Simulation summary

According to rVV10, monoclinic C6H8N8O8 (C2/m, #12) has an average volume per atom of 9.5 Å3/atom. In the lab, it shows a volume of 9.69 Å³/atom (294 K, diffraction). At the r²SCAN level, rhombohedral Mg3MoO6 (R3, #146) shows an average volume per atom of 10.4 Å3/atom.